Computed values

| Formula | Symmetry | Case | Method | Result | expt. |
|---|---|---|---|---|---|
| MgAl2O4 spinel | Fd-3m | - | DFT-HSE06 | volume 9.4 Å³ per atom | volume 9.45 Å³/atom (diffraction) |
| Y8C3NS4 | R-3m | Cl_S defect (site 2 of 2), on 1 of 8 sublattice sites | MACE-MPA-0 (machine-learned potential) | substitution energy 0.51 eV | - |
| ordered Cd0.4Hg0.2Zn0.4S (010) surface | Cm | t_film = 7.9 Å | r2SCAN+D3(BJ)-ATM | surface energy 0.51 J/m² | - |
| CdBi2PbO6 | R3 | N_O defect (site 1 of 2), on 1 of 24 sublattice sites | DFT-PBEsol | substitution energy 4.22 eV | - |